First-principles data

Q: What does EAM (force field) give for Co5Pd2 in C2/m?
A: The average volume per atom is 12.4 A^3/atom.

Task: estimate the GAM result for the scandium aluminum silicide Sc2AlSi2 in Immm.
Answer: average volume per atom 16.2 A^3/atom

Task: estimate the MACE-MPA-0 (machine-learned potential) result for intermetallic NiAg in Pmma.
Answer: average volume per atom 14.5 A^3/atom

When C8H8N18O8 (P-1) is measured, the volume is 10.31 Å³/atom (85 K, diffraction).
Task: estimate the SevenNet-0+D3(BJ) (machine-learned potential) result for C8H8N18O8 in P-1 (remark: doubtful: it relaxed to a cell whose proportions differ from the given one's by over 8%).
Answer: average volume per atom 10.9 A^3/atom